{"compound": "KAg3TiSe4", "space_group": "#215", "method": "r2SCAN+D3(BJ)-ATM", "static dielectric constant": 6}
{"compound": "MgCd3SeTe3", "space_group": "#38", "method": "DFT-LDA", "mean electron effective mass [m_e]": 0.07}
{"compound": "hafnium germanate", "space_group": "#141", "measured": "HfGeO4 (I41/a): volume = 10.34 Å³/atom (diffraction)", "method": "PET-OMat-S (machine-learned potential)", "volume [Å³/atom]": 12}
{"compound": "CsNaSeF6", "space_group": "P312", "system": "-1% biaxial strain in the (0001) plane", "method": "PET-MAD-S 1.6 (machine-learned potential)", "energy relative to the unstrained cell [meV/atom]": 0.506, "mean in-plane stress, positive in tension [GPa]": -0.406}